SnS2 [I-42d], -1.2% biaxial strain in the (001) plane
functional: GGA-PBE
lattice constant a: 6.065 Å
lattice constant c: 9.979 Å
density: 3.308 g/cm³
mean distance to the nearest neighbour: 2.434 Å
shortest distance from S to its first shell of neighbours: 2.434 Å
longest distance from S to its first shell of neighbours: 2.434 Å
observed: unstrained SnS2 (berndtite, P-3m1): density = 4.5 g/cm³ (synthetic)

Zn6WO8 [Fm-3m], at 6 GPa
functional: LDA
lattice constant a: 8.440 Å
density: 7.779 g/cm³
mean distance to the nearest neighbour: 2.051 Å
shortest distance from Zn to its first shell of neighbours: 2.110 Å
longest distance from Zn to its first shell of neighbours: 2.114 Å
change in volume: -3.932 %

alpha-GaAsO4 [P3121], +1.5% biaxial strain in the (11-20) plane
functional: GGA-PBE
lattice constant a: 5.158 Å
lattice constant c: 11.83 Å
density: 3.865 g/cm³
mean distance to the nearest neighbour: 1.742 Å
shortest distance from As to its first shell of neighbours: 1.716 Å
longest distance from As to its first shell of neighbours: 1.720 Å
observed: unstrained GaAsO4 (P3121): a = 4.993, c = 11.366 Å (293 K, diffraction); unstrained GaAsO4 (hexagonal, P3121): density = 4.2 g/cm³

CoNi3Si8 [P4/mmm]
functional: GGA-PBE
lattice constant a: 3.837 Å
lattice constant c: 10.75 Å
density: 4.822 g/cm³
mean distance to the nearest neighbour: 2.328 Å

ordered Sc0.6In0.4N [R-3m]
functional: GGA-PBEsol
lattice constant a: 3.234 Å
lattice constant c: 38.91 Å
density: 6.143 g/cm³
mean distance to the nearest neighbour: 2.255 Å
shortest distance from N to its first shell of neighbours: 2.235 Å
longest distance from N to its first shell of neighbours: 2.315 Å

Ni3Al4 [C2/m], -1.2% biaxial strain in the (100) plane
functional: GGA-PBEsol
lattice constant a: 11.46 Å
lattice constant b: 3.795 Å
lattice constant c: 4.695 Å
density: 4.841 g/cm³
mean distance to the nearest neighbour: 2.380 Å
shortest distance from Ni to its first shell of neighbours: 2.374 Å

TiNbRu2 [P4/mmm], uniaxial strain ε = -0.75% along [110]
functional: GGA-PBEsol
lattice constant a: 3.048 Å
lattice constant c: 6.328 Å
density: 9.683 g/cm³
mean distance to the nearest neighbour: 2.639 Å
shortest distance from Nb to its first shell of neighbours: 2.720 Å
longest distance from Nb to its first shell of neighbours: 3.164 Å

Sn4As3 [R-3m], uniaxial strain ε = +1.2% along [1-100]
functional: GGA-PBEsol
lattice constant a: 4.118 Å
lattice constant c: 35.71 Å
density: 6.700 g/cm³
mean distance to the nearest neighbour: 2.803 Å
shortest distance from Sn to its first shell of neighbours: 2.765 Å
longest distance from Sn to its first shell of neighbours: 3.006 Å
observed: unstrained Sn4As3 (laitakarite type, R-3m): a = 4.09, c = 36.06 Å

W3Ag [P2/m]
functional: GGA-PBE
lattice constant a: 2.701 Å
lattice constant b: 4.551 Å
lattice constant c: 5.449 Å
density: 16.64 g/cm³
mean distance to the nearest neighbour: 2.701 Å
β of the conventional cell: 100.7 °

niobium phosphide (NbP) [I41md], uniaxial strain ε = +0.8% along [110]
functional: r²SCAN
lattice constant a: 3.349 Å
lattice constant c: 11.42 Å
density: 6.427 g/cm³
mean distance to the nearest neighbour: 2.540 Å
shortest distance from Nb to its first shell of neighbours: 2.540 Å
longest distance from Nb to its first shell of neighbours: 2.559 Å
observed: unstrained NbP (NbP type, room-temperature phase, I41md): a = 3.325, c = 11.38 Å; unstrained NbP (tetragonal, I41md): density = 6.5 g/cm³ (298 K)

Cd5Hg3Te8 [Pm]
functional: LDA
lattice constant a: 7.857 Å
lattice constant b: 4.553 Å
lattice constant c: 14.91 Å
density: 6.800 g/cm³
mean distance to the nearest neighbour: 2.784 Å
β of the conventional cell: 90.04 °

AgFeOSe [R3m]
functional: GGA-PBE
lattice constant a: 3.217 Å
lattice constant c: 20.29 Å
density: 7.084 g/cm³
mean distance to the nearest neighbour: 2.338 Å

Lu2NiAlO6 [P4/mmm], at 4.5 gigapascals
functional: GGA-PBE
lattice constant a: 3.681 Å
lattice constant c: 7.288 Å
density: 8.939 g/cm³
mean distance to the nearest neighbour: 1.978 Å
mean distance from the Lu site to its 12 nearest neighbours: 2.594 Å

RbKNb2O6 [P4/mmm], uniaxial strain ε = +1.6% along [001]
functional: r²SCAN
lattice constant a: 5.668 Å
lattice constant c: 4.082 Å
density: 5.145 g/cm³
mean distance to the nearest neighbour: 2.178 Å
shortest distance from Rb to its first shell of neighbours: 2.834 Å
longest distance from Rb to its first shell of neighbours: 2.871 Å

KAu3S2 [C2/m], -0.75% equibiaxial strain in (001)
functional: GGA-PBE
lattice constant a: 19.13 Å
lattice constant b: 4.419 Å
lattice constant c: 8.724 Å
density: 6.903 g/cm³
mean distance to the nearest neighbour: 2.486 Å
shortest distance from K to its first shell of neighbours: 3.248 Å

ordered W0.75Mo0.25Si2 [P2/m]
functional: r²SCAN
lattice constant a: 4.516 Å
lattice constant b: 4.543 Å
lattice constant c: 7.850 Å
density: 8.992 g/cm³
mean distance to the nearest neighbour: 2.587 Å
β of the conventional cell: 90.37 °

AlB7N8 [Fmm2], at 2 GPa
functional: r2SCAN+D3(BJ)
lattice constant a: 5.163 Å
lattice constant b: 12.37 Å
lattice constant c: 8.942 Å
density: 2.498 g/cm³
mean distance to the nearest neighbour: 1.468 Å
shortest distance from Al to its first shell of neighbours: 1.648 Å

dicobalt silicide (Co2Si) [Fm-3m], spin-unpolarized
functional: GGA-PBE
lattice constant a: 5.270 Å
density: 6.625 g/cm³
mean distance to the nearest neighbour: 2.282 Å
observed: Co2Si (α (orthorhombic), Pnma): density = 7.42 g/cm³

HfZrTi2Mo2N6 [Pm], +1% equibiaxial strain in (001)
functional: r²SCAN
lattice constant a: 5.472 Å
lattice constant b: 3.099 Å
lattice constant c: 7.581 Å
density: 8.288 g/cm³
mean distance to the nearest neighbour: 2.118 Å
shortest distance from Zr to its first shell of neighbours: 2.178 Å

Ge2N2O [Imm2], uniaxial strain ε = -3% along [010]
functional: GGA-PBE
lattice constant a: 3.097 Å
lattice constant b: 9.049 Å
lattice constant c: 4.991 Å
density: 4.495 g/cm³
mean distance to the nearest neighbour: 1.804 Å
shortest distance from Ge to its first shell of neighbours: 1.775 Å

MnFe3B4 [Pm], -1% equibiaxial strain in (001)
functional: GGA-PBEsol
lattice constant a: 3.964 Å
lattice constant b: 2.922 Å
lattice constant c: 5.409 Å
density: 7.042 g/cm³
mean distance to the nearest neighbour: 1.952 Å
shortest distance from Fe to its first shell of neighbours: 2.117 Å

CrSi2-type tantalum digermanide
functional: GGA-PBEsol
lattice constant a: 4.944 Å
lattice constant c: 6.738 Å
density: 11.39 g/cm³
mean distance to the nearest neighbour: 2.655 Å
shortest distance from Ta to its first shell of neighbours: 2.667 Å
longest distance from Ta to its first shell of neighbours: 2.876 Å
observed: a = 4.958, c = 6.751 Å (CrSi2 type), density = 11.392 g/cm³ (CrSi2 type, X-ray density)

V3Mn3Sn2 [P-6m2], +0.8% equibiaxial strain in (0001)
functional: GGA-PBEsol
lattice constant a: 5.540 Å
lattice constant c: 4.265 Å
density: 8.132 g/cm³
mean distance to the nearest neighbour: 2.533 Å
shortest distance from V to its first shell of neighbours: 2.446 Å
longest distance from V to its first shell of neighbours: 3.094 Å

W2MoReSe8 [Pmm2]
functional: r2SCAN+rVV10
lattice constant a: 3.290 Å
lattice constant b: 13.15 Å
lattice constant c: 5.739 Å
density: 8.571 g/cm³
mean distance to the nearest neighbour: 2.520 Å

Rh2NiAgAl12 [I4/mmm], at 8 GPa
functional: GGA-PBEsol
lattice constant a: 3.913 Å
lattice constant c: 29.45 Å
density: 5.127 g/cm³
mean distance to the nearest neighbour: 2.624 Å
shortest distance from Ag to its first shell of neighbours: 2.617 Å
longest distance from Ag to its first shell of neighbours: 2.767 Å

rutile GeO2 [P42/mnm], at 6 GPa
functional: GGA-PBEsol
lattice constant a: 4.381 Å
lattice constant c: 2.875 Å
density: 6.299 g/cm³
mean distance to the nearest neighbour: 1.876 Å
shortest distance from O to its first shell of neighbours: 1.876 Å
longest distance from O to its first shell of neighbours: 1.892 Å
observed: GeO2 (argutite, P42/mnm) at ambient pressure: density = 6.28 g/cm³ (from X-ray cell); GeO2 (rutile, P42/mnm) at ambient pressure: a = 4.395, c = 2.859 Å

NbWS4 [P-3m1], -0.75% biaxial strain in the (0001) plane
functional: PBE+D3(BJ)
lattice constant a: 3.200 Å
lattice constant c: 24.03 Å
density: 6.312 g/cm³
mean distance to the nearest neighbour: 2.429 Å
shortest distance from Nb to its first shell of neighbours: 2.442 Å
longest distance from Nb to its first shell of neighbours: 2.446 Å

ScZnInO4 [R3m], +3% biaxial strain in the (0001) plane
functional: GGA-PBEsol
lattice constant a: 3.503 Å
lattice constant c: 25.70 Å
density: 5.275 g/cm³
mean distance to the nearest neighbour: 2.051 Å
shortest distance from Zn to its first shell of neighbours: 1.968 Å
longest distance from Zn to its first shell of neighbours: 2.071 Å

ordered Na0.25Rb0.75H [Pmmm]
functional: GGA-PBE
lattice constant a: 4.014 Å
lattice constant b: 5.837 Å
lattice constant c: 8.234 Å
density: 2.439 g/cm³
mean distance to the nearest neighbour: 2.784 Å
shortest distance from Rb to its first shell of neighbours: 2.806 Å

Cr2Al5Sn [C2/m]
functional: GGA-PBE
lattice constant a: 16.21 Å
lattice constant b: 3.830 Å
lattice constant c: 8.286 Å
β of the conventional cell: 102.5 °

zinc oxide (ZnO), at 4 gigapascals
functional: GGA-PBEsol
lattice constant a: 3.210 Å
lattice constant c: 5.180 Å
density: 5.847 g/cm³
mean distance to the nearest neighbour: 1.956 Å
shortest distance from Zn to its first shell of neighbours: 1.956 Å
longest distance from Zn to its first shell of neighbours: 1.963 Å
observed: ZnO (P63mc) at ambient pressure: density = 5.61 g/cm³ (theoretical density); ZnO (wurtzite, P63mc) at ambient pressure: a = 3.25, c = 5.206 Å (powder, biosynthesised at pH 12, crystallite size about 15 nm, X-ray diffraction)

TmCr2B2 [Cmcm]
functional: GGA-PBE
lattice constant a: 3.065 Å
lattice constant b: 12.35 Å
lattice constant c: 12.84 Å